DFT results

crystal, symmetry, case, method, result, measured
CdHgSe2, R3m, -, DFT (PBE), mean atomic volume 31 A^3/atom, -
Co8MoNb2Ta, #160, "(0001) biaxial strain, ε = +2%", MACE-MPA-0 (machine-learned potential), strain-induced change in total energy 10.46 meV atom⁻¹; average in-plane stress (σxx + σyy)/2 (tensile > 0) 6.508 GPa, -
VN, #194, -, DFT (PBE), density of states within about 0.2 eV of the Fermi energy 0.402 states/eV per atom; average Fermi velocity 2.611 10⁵ m/s; energy relative to the rock-salt phase -86.14 meV atom⁻¹, -
MnP-type NiSi, Pnma, -, DFT (PBEsol), calculated density 6.098 g/cc; ⟨dNN⟩ 2.265 Å; lattice parameter a 5.130 Å; cell parameter along the b axis 3.329 Å; length of lattice vector c 5.534 Å; average Ni-site bond length (6 nearest neighbors) 2.332 Å, "density = 5.86 g/cm³ (B31 (MnP type)), a = 5.182, b = 3.334, c = 5.619 Å (powder X-ray diffraction, on the paper's own axes)"